crystal  space group  case  functional  atomic volume [Å³ per atom]  experimental value
NbPt2S3Se3  Cm  -  rev-vdW-DF2  20.0  -
In2Al4As5Sb  P3m1  +0.5% biaxial strain in the (0001) plane  PBEsol  25.8  -
TlUF₆  R-3  -  SOGGA  17.3  -
Cr₂W₅  C2/m  -  r²SCAN  14.7  -
TeAsI  P2₁/m  -  HSE06+D3  33.1  -
Ta₃Nb₃W₄Mo₄  Amm2  Amm2 order with 33% unlike pairs  r²SCAN  16.6  -
C₆H₆In₂F₂Se₄  P-1  at 1 GPa  r2SCAN+D3(BJ)  15.4  -
Ti5Ni3  P4/mmm  +2.4% biaxial strain in the (001) plane  MEAM (force field)  14.4  -
TiIrGe  P-62m  -  r²SCAN  15.2  -
K2UO4  I4/mmm  +1% biaxial strain in the (100) plane  r²SCAN  18.1  unstrained K2UO4 (I4/mmm): volume = 17.62 Å³/atom (diffraction)
PtPd2Al  Fmmm  +2% uniaxial strain along [100]  PBEsol  14.4  -
C16H14IN3S2  P1  -  rVV10  11.1  -